1. ScHI₂ in R3m, #160, shear strain of +3% between the [11̄00] and [0001] directions: HSE06+D3 calculated direct band gap 3.322 eV, reciprocal of the direction-averaged inverse hole effective mass 0.843 m₀, ΔE vs. the undeformed cell 0.260 meV atom⁻¹, τ 0.121 GPa
2. Li3PO4 in I-42m: DFT (r2SCAN) calculated direct band gap 7.506 eV [experiment: Li3PO4 (γ, Pnma): band gap = 8.0 eV (single crystal)]
3. ZnSiCl₆ in R3̄, #148, with the lattice vectors of CdSiCl₆: optB88-vdW calculated direct band gap 2.043 eV
4. scheelite LuVO₄: B3LYP calculated direct band gap 4.387 eV [experiment: LuVO4 (I41/amd): band gap = 3.79 eV (normal-incidence reflectance maximum)]
5. Ba₄Cu₄TeSSe₄ in P1̄, #2: hybrid DFT (HSE06) calculated direct band gap 1.813 eV
6. COTe in R3m: HISS calculated direct band gap 4.427 eV, reciprocal of the direction-averaged inverse hole effective mass 1.613 m₀
7. BaPdO3 in P63/mmc: vdW-DF3-opt2 calculated direct band gap 1.582 eV
8. RaAg2SiS4 in I222: CAM-B3LYP calculated direct band gap 5.397 eV